Task: estimate the DFT-HSE06 result for Sc2C (R-3m).
Answer: atomic volume 17.6 Å³/atom

Task: estimate the DFT-PBEsol result for Ag1 La2 Rh2 (P2/m) (remark: doubtful: it relaxed to a cell whose proportions differ from the given one's by over 8%).
Answer: atomic volume 22.8 Å³/atom

Task: estimate the DFT-r2SCAN result for Lu1 Sn2 Zn1 (P4/nmm).
Answer: atomic volume 22.2 Å³/atom

Q: What does DFT-r2SCAN give for TiNbN (P4/nmm)?
A: The atomic volume is 12.8 Å³/atom.

Q: What does DFT-r2SCAN give for Fe4 Sc1 Ti1 (F$\bar{4}$3m) (remark: doubtful)?
A: The atomic volume is 14.0 Å³/atom.

When Cs1 I1 O4 (Pnma) is measured, the volume is 21.20 Å³/atom (diffraction).
Q: What does SevenNet-l3i5 (machine-learned potential) give for Cs1 I1 O4 (F$\bar{4}$3m)?
A: The atomic volume is 29.0 Å³/atom.

Q: What does PET-MAD-S 1.6+D3(BJ) (machine-learned potential) give for Hf1 S2 Se2 Te1 (P$\bar{1}$)?
A: The atomic volume is 25.1 Å³/atom.

Q: What does LAK give for VAl (Cmmm)?
A: The atomic volume is 14.4 Å³/atom.

Q: What does DFT-HSE06 give for SnTaNbO6 (Cm)?
A: The atomic volume is 15.1 Å³/atom.

Q: What does PET-MAD-S 1.6 (machine-learned potential) give for Ag1 Rb1 Se1 (P4/nmm)?
A: The atomic volume is 28.3 Å³/atom.

Q: What does DFT-r2SCAN give for CsInBr2 (R-3m) (+1.5% biaxial strain in the (0001) plane)?
A: The atomic volume is 42.6 Å³/atom.

Q: What does DFT-PBEsol give for LuTlS2 (R-3m)?
A: The atomic volume is 24.0 Å³/atom.